Simulation summary

Calculations on YAg5As (#123) with MACE-MPA-0 (machine-learned potential) yield a volume of 21 Å³ per atom.
Calculations on Ga3AlNAs3 (#38) with HSE06 yield a volume of 20 Å³ per atom.
Calculations on Fr3LuF6 (I4/m) with PET-MAD-S 1.6+D3(BJ) (machine-learned potential) yield a volume of 25 Å³ per atom.
With PBEsol, we obtain for Rb2ZrCl2I4 (#12) (biaxially strained by +1.5% in the (001) plane) a volume of 38 Å³ per atom.
With AM05, we obtain for tantalum pentoxide (#12) (biaxially strained by -1% in the (100) plane) a volume of 18 Å³ per atom. When unstrained Ta2O5 (Pmmm) is measured, the volume is 12.73 Å³/atom (diffraction).
Calculations on copper(I) tetracyanoborate (#215) (-4.5% [001] uniaxial strain) with PBEsol yield a volume of 15 Å³ per atom.
Calculations on Ge2TeS2 (#9) with PBEsol yield a volume of 33 Å³ per atom.
With PET-OMAD-S (machine-learned potential), we obtain for LiRbTe (#216) a volume of 38 Å³ per atom.
With vdW-DF-cx, we obtain for W2IrPt (I4/mmm) a volume of 15 Å³ per atom.
With r2SCAN+SOC, we obtain for Li2BaCaSb2 (P-3m1) a volume of 28 Å³ per atom.
Calculations on Ru2RhAl3 (#65) with r2SCAN+rVV10 yield a volume of 13 Å³ per atom.
Calculations on roquesite (copper indium sulfide) with r2SCAN yield a volume of 21 Å³ per atom. As measured, CuInS2 (I-42d) has a volume of 21.22 Å³/atom (diffraction).
With LDA, we obtain for VCr3 (Fm-3m) a volume of 11 Å³ per atom.
Calculations on InGaB2N4 (Amm2) (+1.2% uniaxial strain along [010]) with LDA yield a volume of 9 Å³ per atom.
With BEEF-vdW, we obtain for Ti2PdAg (#225) a volume of 17 Å³ per atom.
With r2SCAN, we obtain for Ca2NiAuN (P4/mmm) a volume of 18 Å³ per atom.
Calculations on gallium (#166) (under 1 GPa pressure) with LDA yield a volume of 21 Å³ per atom. Measurements on Ga (Cmcm) at ambient pressure find a volume of 18.63 Å³/atom (220 K, diffraction).
Calculations on MgCoMn3O8 (P63mc) with HSE06 (remark: not the ground state) yield a volume of 10 Å³ per atom.
With CHGNet 0.3.0 (machine-learned potential), we obtain for Au2AgZn (Fm-3m) (at 16 GPa) a volume of 16 Å³ per atom.
With AM05, we obtain for Al4Sb3As (#166) a volume of 22 Å³ per atom.
With CHGNet 0.3.0 (machine-learned potential), we obtain for InGa3PAs3 (#160) (+1% [1-100] uniaxial strain) a volume of 24 Å³ per atom.
Calculations on Na3LiTe2 (#115) with SevenNet-l3i5+D3(BJ) (machine-learned potential) yield a volume of 29 Å³ per atom.
With PET-OMat-S (machine-learned potential), we obtain for GeSi3 (#9) a volume of 19 Å³ per atom.
Calculations on Cs3Au2Br (#71) (under 1 GPa pressure) with PET-OMat-S (machine-learned potential) yield a volume of 47 Å³ per atom.
Calculations on Si7C (P-4m2) with r2SCAN yield a volume of 17 Å³ per atom.
Calculations on Mg2NH (R-3m) with PET-OMAD-S (machine-learned potential) yield a volume of 11 Å³ per atom.
With LDA, we obtain for SrLaRu2Sn2 (P4mm) a volume of 24 Å³ per atom.
Calculations on Y2SbSe (#12) with r2SCAN yield a volume of 27 Å³ per atom.
Calculations on In2Bi2Te5 (#164) with LDA yield a volume of 30 Å³ per atom.
Calculations on TlSe-type InGaTe2 (I4/mcm) (+1% biaxial strain in the (110) plane) with HISS yield a volume of 31 Å³ per atom.
With r2SCAN50+SOC, we obtain for Sr4SSe3 (R-3m) a volume of 30 Å³ per atom.
With PBEsol, we obtain for ZrOTe (#129) a volume of 19 Å³ per atom.